When rocksalt NZr (pressure: 8 GPa) is calculated with TPSS, the V/N is 11.8 Å³ per atom. In experiments on NZr (Fm-3m) at ambient pressure, the volume is 11.99 Å³/atom (diffraction). When BiGe$_{2}$SbSe$_{4}$Te in Cm is calculated with GGA-PBEsol, the V/N is 26.9 Å³ per atom. We ran GGA-PBEsol on C$_{2}$CoLu$_{2}$Rh in Pmmm and found that its near-Fermi-level density of states (DOS, window half-width ≈ 0.2 eV) is 0.529 states/eV per atom. We ran vdW-DF-cx on Zr3CN2 in C2/m (C2/m order with 44% unlike pairs) and found that its V/N is 12.3 Å³ per atom. We ran GGA-PBEsol on tetradymite-type Sb$_{2}$SeTe$_{2}$ (under +2.25% shear between [11$\bar{2}$0] and [0001]) and found that its calculated E$_{g}$ is 0.00 eV. Experimentally, unstrained Sb2SeTe2 (R-3m) has a band gap of 0.34 eV (296 K, optical transmission). When Rb2CoSe2 in Ibam is calculated with HSE03 (remark: not the ground state), the total magnetic moment per atom is 0.60 μB/atom. We ran PBE+D3(BJ) on ReSTe in P6$_{3}$mc and found that its E$_{form}$ is -0.11 eV atom⁻¹. We ran GGA-PBE on WZ AsIn ((0001) biaxial strain, ε = -1.5%) and found that its strain perpendicular to the (0001) plane is 0.795 %. We ran MACE-MPA-0 (machine-learned potential) on Al$_{2}$O$_{6}$PbTi in I$\bar{4}$2m and found that its V/N is 10.5 Å³ per atom. We ran GGA-PBEsol on AsLu4PSe3 in P-6m2, no. 187 and found that its V/N is 25.0 Å³ per atom. When GeSiO4 in Fmmm (at 12 GPa) is calculated with GGA-PBEsol, the calculated minimum vertical band gap is 4.659 eV. We ran PET-OMAD-S (machine-learned potential) on rock-salt NaF in Fm-3m and found that its V/N is 12.6 Å³ per atom. When NaF (Fm-3m) is measured, the volume is 12.49 Å³/atom (341 K, diffraction). We ran PBE+SOC on Nb$_{6}$Zn$_{7}$ in R$\bar{3}$m and found that its near-Fermi-level density of states (DOS, window half-width ≈ 0.4 eV) is 0.633 states/eV per atom. When F$_{7}$Na$_{3}$V in P4/mbm is calculated with PBE+U, the unit cell dimension a is 7.675 Å and the lattice parameter c is 5.235 Å. We ran r²SCAN on ordered Sn$_{0.5}$Ge$_{0.5}$ in Pmma (remark: doubtful) and found that its near-Fermi-level density of states (DOS, window half-width ≈ 0.2 eV) is 0.059 states/eV per atom. When ordered BeI$_{1.25}$Br$_{0.75}$ in P1 is calculated with LDA, the hole conductivity effective mass (directional harmonic mean) is 3.217 m_e.